RbTaF6 (Fm-3m, #225)
functional: PBEsol+D3(BJ)-ATM
static dielectric constant: 3.5

MgCdZnSe3 (P63mc, #186)
functional: PET-OMAD-S (machine-learned potential)
bulk elastic modulus: 51 GPa

Mg4InSn (P4/mmm)
functional: hybrid DFT (HSE06)
remark: doubtful: it includes the strain energy of another functional's geometry
formation energy per atom: -0.13 eV per atom

GaB3As2PSb (Cm)
functional: HSE12s
atomic volume: 16.2 Å³ per atom

ordered InAs0.25P0.75 (Pm-3m, #221)
functional: hybrid DFT (HSE06)
remark: doubtful: the k-mesh, or the interpolation on it, may be too coarse
density of electronic states g(E) within roughly 0.2 eV on either side of the Fermi level: 0.349 states/eV per atom

TiNBr (R-3m, #166)
functional: MACE-MPA-0+D3(BJ) (machine-learned potential)
lowest zone-centre optic mode frequency (negative when imaginary): 69.00 1/cm

La3As2S (P-3m1, #164)
functional: mBEEF
formation energy per atom: -1.97 eV per atom

LaCoNiAs2 (I-4m2, #119)
functional: DFT-PBEsol
remark: doubtful
c33: 117.3 GPa

ordered Cs0.5Rb0.5KAuP (Pm, #6)
functional: PBEsol+D3(BJ)
atomic volume: 27.4 Å³ per atom

Sc2ZnAl3 (R-3m, #166), (0001) plane strained biaxially by +1.5%
functional: hybrid DFT (HSE06)
density of electronic states g(E) within roughly 0.2 eV on either side of the Fermi level: 0.561 states/eV per atom
E(ε) − E(0): 5.200 meV/atom
mean in-plane stress σ∥ (positive = tensile): 3.025 GPa

VCrIr3Mn3 (P-6m2, #187), +1% uniaxial deformation along [11-20]
functional: SevenNet-l3i5 (machine-learned potential)
lowest zone-centre optic mode frequency (negative when imaginary): -36.66 1/cm

Cd3Hg2ZnS6 (P3m1, #156)
functional: r2SCAN+SOC
atomic volume: 24.5 Å³ per atom

HfAuAl (P-6m2, #187)
functional: DFT-PBEsol
density of electronic states g(E) within roughly 0.2 eV on either side of the Fermi level: 0.514 states/eV per atom
average electron speed at the Fermi level: 4.853 10⁵ m/s
total-energy difference E − E_F-43m: -44.45 meV/atom

In2Ga2BN5 (I-4m2)
functional: GFN1-xTB (tight binding)
lowest zone-centre optic mode frequency (negative when imaginary): -38.68 1/cm

ordered In0.6Al0.4As (R3m, #160), at the lattice parameters of In3Al2P5
functional: hybrid DFT (HSE06)
computed energy gap: 1.44 eV

MnLi5 (Cmmm, #65)
functional: hybrid DFT (HSE06)
remark: not the ground state; doubtful: it relaxed to a cell whose proportions differ from the given one's by over 8%
formation energy per atom: 0.08 eV per atom

Y2HfO3 (I4/mmm)
functional: MACE-MPA-0 (machine-learned potential)
atomic volume: 13.6 Å³ per atom

La2PdIrGa4 (Amm2, #38)
functional: hybrid DFT (HSE06)
atomic volume: 20.6 Å³ per atom

RbAu2PSe4 (I222, #23)
functional: DFT (r2SCAN)
lowest zone-centre optic mode frequency (negative when imaginary): 14.75 1/cm

CaRhCu4 (F-43m)
functional: DFT (r2SCAN)
density: 7.808 g/cc
average nearest-neighbor distance: 2.593 angstrom
lattice parameter along the a axis: 6.965 angstrom
average nearest-neighbor distance at the 16-coordinate Rh site: 2.918 angstrom

Mg3Cu2 (P-3m1, #164)
functional: SCAN
computed energy gap: 0.00 eV

B2AsBi (P-4m2, #115)
functional: MS2
computed energy gap: 0.57 eV

cubic Hf3N4 (I-43d, #220), +3% uniaxial deformation along [110]
functional: GW (G0W0 from r2SCAN)
computed energy gap: 1.61 eV
expt.: unstrained Hf3N4 (I-43d): band gap 1.8 eV (at an unstated temperature, by x-ray absorption and emission)

Sn2Cd2STe2Se (Pm)
functional: r2SCAN+rVV10
lowest zone-centre optic mode frequency (negative when imaginary): 26.71 1/cm